- triclinic Ca2Ge2O6(O2) (No. 2): r²SCAN calculated smallest direct gap 1.38 eV
- akimotoite (MgSiO3): HSE calculated smallest direct gap 8.25 eV; vs observed: MgSiO3 (enstatite, Pbca): band gap = 8.8 eV (300 K, normal-incidence specular reflectance)
- monoclinic NiFeHTeO6 (No. 4): r2SCAN+U calculated smallest direct gap 2.37 eV
- Al2SiO5 (C2/c): r²SCAN calculated smallest direct gap 6.18 eV; vs observed: Al2SiO5 (Pnma): band gap = 9.1 eV (single crystal, XPS valence edge plus core-level electron energy loss onset)